Computed values

CoMnB₂ (space group Amm2)
functional: DFT (LDA)
DOS near EF (about ±0.2 eV): 0.856 states/eV per atom
average Fermi velocity: 1.884 10⁵ m/s
spin polarization near the Fermi level: -11.66 %
largest single-site spin moment (m_max): 1.097 μB

1T-SnSe₂ (space group P-3m1), uniaxial strain ∥ [1-100]: -2.25%, transverse dimensions constant
functional: PET-OMat-S+D3(BJ) (machine-learned potential)
strain-induced change in total energy: 4.595 meV atom⁻¹
uniaxial stress (+ tensile, − compressive): -2.600 GPa

GaNi₃Mg₂ (space group R-3m)
functional: SevenNet-l3i5 (machine-learned potential)
second-order elastic constant C44: 39.45 GPa
VRH Poisson's ratio: 0.330
aggregate compressional wave velocity VP: 5.412 km/s
polycrystalline transverse sound velocity: 2.724 km/s
Debye temperature from elastic constants: 378.0 K

ZnAg (space group Fd-3m)
functional: PET-OMat-S (machine-learned potential)
mean atomic volume: 16 Å^3/atom
experiment: ZnAg (Pm-3m): volume 15.72 Å³/atom (diffraction)